First-principles data

cobalt indate [Fd3̄m] by r²SCAN+U shifted to the HSE06 gap => RI (long-wavelength limit) 1.98, electronic part of the relative permittivity (ε_el) 3.90, real refractive index (589 nm) 2.03, direct-transition absorption onset at α = 1 × 10⁴ cm⁻¹ 3.26 eV, calculated absorption onset relative to the band gap 0.83 eV, direct-transition absorption onset at α = 10 × 10⁴ cm⁻¹ 4.30 eV
AmO₈RbW₂ [C2/c] by r²SCAN shifted to the HSE06 gap => RI (long-wavelength limit) 2.00, electronic part of the relative permittivity (ε_el) 3.99, real refractive index (589 nm) 2.03, double refraction at long wavelengths 0.060, birefringence Δn at 589 nm 0.066, Abbe number 39
AgBrSeSr [R3̄m] by r²SCAN+rVV10 shifted to the HSE06 gap => RI (long-wavelength limit) 2.18, electronic part of the relative permittivity (ε_el) 4.77, real refractive index (589 nm) 2.32, double refraction at long wavelengths 0.030, birefringence Δn at 589 nm 0.062, direct-transition absorption onset at α = 1 × 10⁴ cm⁻¹ 2.51 eV
As₂CuO₈Pb₂ [C2/m] by r²SCAN shifted to the HSE06 gap => RI (long-wavelength limit) 1.87, electronic part of the relative permittivity (ε_el) 3.50, real refractive index (589 nm) 1.91, double refraction at long wavelengths 0.057, birefringence Δn at 589 nm 0.077, Abbe number 32
RbNa2VCl6 [R3] by r²SCAN+U+rVV10 shifted to the HSE06 gap => RI (long-wavelength limit) 1.67, electronic part of the relative permittivity (ε_el) 2.79, real refractive index (589 nm) 1.70, double refraction at long wavelengths 0.001, birefringence Δn at 589 nm 0.000, Abbe number 28
CaSb₂Te₄ [R3̄m] by r²SCAN+rVV10 shifted to the HSE06 gap => RI (long-wavelength limit) 4.20, electronic part of the relative permittivity (ε_el) 17.6, real refractive index (589 nm) 4.97, double refraction at long wavelengths 0.345, birefringence Δn at 589 nm 0.333, direct-transition absorption onset at α = 1 × 10⁴ cm⁻¹ 1.08 eV
Ag₂LiPaS₄ [P2/m] by r²SCAN shifted to the HSE06 gap => RI (long-wavelength limit) 2.78, electronic part of the relative permittivity (ε_el) 7.73, real refractive index (589 nm) 3.28, double refraction at long wavelengths 0.316, birefringence Δn at 589 nm 0.502, direct-transition absorption onset at α = 1 × 10⁴ cm⁻¹ 1.84 eV
Na2AlSi3O8(OH) [P-1] by r²SCAN shifted to the HSE06 gap => RI (long-wavelength limit) 1.51, electronic part of the relative permittivity (ε_el) 2.28, real refractive index (589 nm) 1.52, double refraction at long wavelengths 0.028, birefringence Δn at 589 nm 0.029, Abbe number 78; vs lab value: refractive index 1.508 (ussingite, at 589 nm, biaxial crystal), size of the birefringence 0.039 (ussingite, single crystal, at 589 nm)
AgInSeS [Cc] by r²SCAN+rVV10 shifted to the HSE06 gap => RI (long-wavelength limit) 2.62, electronic part of the relative permittivity (ε_el) 6.85, real refractive index (589 nm) 2.79, double refraction at long wavelengths 0.063, birefringence Δn at 589 nm 0.135, direct-transition absorption onset at α = 1 × 10⁴ cm⁻¹ 1.33 eV
Cs₃F₂O₃P [Fmm2] by r²SCAN shifted to the HSE06 gap => RI (long-wavelength limit) 1.57, electronic part of the relative permittivity (ε_el) 2.47, real refractive index (589 nm) 1.58, double refraction at long wavelengths 0.007, birefringence Δn at 589 nm 0.008, Abbe number 72
PbSrTe₂ [R3̄m] by r²SCAN shifted to the HSE06 gap with spin–orbit coupling => RI (long-wavelength limit) 3.16, electronic part of the relative permittivity (ε_el) 10.0, real refractive index (589 nm) 3.74, double refraction at long wavelengths 0.143, birefringence Δn at 589 nm 0.008, direct-transition absorption onset at α = 1 × 10⁴ cm⁻¹ 1.41 eV
C₅H₆O₂ [P2₁2₁2₁] by r²SCAN+rVV10 shifted to the HSE06 gap => RI (long-wavelength limit) 1.74, electronic part of the relative permittivity (ε_el) 3.02, real refractive index (589 nm) 1.79, double refraction at long wavelengths 0.183, birefringence Δn at 589 nm 0.231, Abbe number 19
Cl₆Cs₂LiSb [Fm3̄m] by r²SCAN+rVV10 shifted to the HSE06 gap => RI (long-wavelength limit) 1.92, electronic part of the relative permittivity (ε_el) 3.67, real refractive index (589 nm) 1.98, Abbe number 18, direct-transition absorption onset at α = 1 × 10⁴ cm⁻¹ 4.15 eV, calculated absorption onset relative to the band gap 0.42 eV
CuPaSe₃Tl [Cmcm] by r²SCAN+rVV10 shifted to the HSE06 gap => RI (long-wavelength limit) 2.63, electronic part of the relative permittivity (ε_el) 6.93, real refractive index (589 nm) 2.83, double refraction at long wavelengths 0.164, birefringence Δn at 589 nm 0.236, direct-transition absorption onset at α = 1 × 10⁴ cm⁻¹ 2.32 eV
Co2Cr3O12 [Pbcn] by r²SCAN+U shifted to the HSE06 gap => RI (long-wavelength limit) 2.32, electronic part of the relative permittivity (ε_el) 5.38, real refractive index (589 nm) 2.61, double refraction at long wavelengths 0.174, birefringence Δn at 589 nm 0.333, direct-transition absorption onset at α = 1 × 10⁴ cm⁻¹ 2.45 eV
MgO₆PtTe [P4₂nm] by r²SCAN shifted to the HSE06 gap => RI (long-wavelength limit) 2.22, electronic part of the relative permittivity (ε_el) 4.94, real refractive index (589 nm) 2.31, double refraction at long wavelengths 0.204, birefringence Δn at 589 nm 0.228, direct-transition absorption onset at α = 1 × 10⁴ cm⁻¹ 3.49 eV
CdClTeTl [P3m1] by r²SCAN shifted to the HSE06 gap with spin–orbit coupling => RI (long-wavelength limit) 2.47, electronic part of the relative permittivity (ε_el) 6.12, real refractive index (589 nm) 2.83, double refraction at long wavelengths 0.240, birefringence Δn at 589 nm 0.479, direct-transition absorption onset at α = 1 × 10⁴ cm⁻¹ 2.21 eV
Br₄LiMnTl [I4̄] by r²SCAN+U+rVV10 shifted to the HSE06 gap => RI (long-wavelength limit) 1.89, electronic part of the relative permittivity (ε_el) 3.56, real refractive index (589 nm) 1.94, double refraction at long wavelengths 0.068, birefringence Δn at 589 nm 0.074, Abbe number 23
Ba₂CoO₅Y [P2₁] by r²SCAN+U shifted to the HSE06 gap => RI (long-wavelength limit) 1.97, electronic part of the relative permittivity (ε_el) 3.88, real refractive index (589 nm) 2.03, double refraction at long wavelengths 0.047, birefringence Δn at 589 nm 0.057, Abbe number 19
scheelite-type H₄NO₄Re [I4₁/a] by r²SCAN+rVV10 shifted to the HSE06 gap => RI (long-wavelength limit) 1.82, electronic part of the relative permittivity (ε_el) 3.33, real refractive index (589 nm) 1.86, double refraction at long wavelengths 0.020, birefringence Δn at 589 nm 0.022, Abbe number 32; vs lab value: refractive index 1.646 (powder, at 589 nm, in the basal plane, grain immersion in white light)
B₄Bi₂O₁₀Sr [P1̄] by r²SCAN shifted to the HSE06 gap => RI (long-wavelength limit) 1.89, electronic part of the relative permittivity (ε_el) 3.58, real refractive index (589 nm) 1.93, double refraction at long wavelengths 0.061, birefringence Δn at 589 nm 0.065, Abbe number 33
LiVO(PO₄)·2H₂O [Cmce] by r²SCAN+U shifted to the HSE06 gap => RI (long-wavelength limit) 1.67, electronic part of the relative permittivity (ε_el) 2.79, real refractive index (589 nm) 1.69, double refraction at long wavelengths 0.142, birefringence Δn at 589 nm 0.148, Abbe number 51
Br₈K₃NiTl₃ [R3̄m] by r²SCAN+U+rVV10 shifted to the HSE06 gap => RI (long-wavelength limit) 1.84, electronic part of the relative permittivity (ε_el) 3.37, real refractive index (589 nm) 1.89, double refraction at long wavelengths 0.055, birefringence Δn at 589 nm 0.064, Abbe number 22
CeMoO₆Pa [P3̄1c] by r²SCAN+U shifted to the HSE06 gap => RI (long-wavelength limit) 2.53, electronic part of the relative permittivity (ε_el) 6.42, real refractive index (589 nm) 1.37, double refraction at long wavelengths 0.073, birefringence Δn at 589 nm 0.384, direct-transition absorption onset at α = 1 × 10⁴ cm⁻¹ 1.48 eV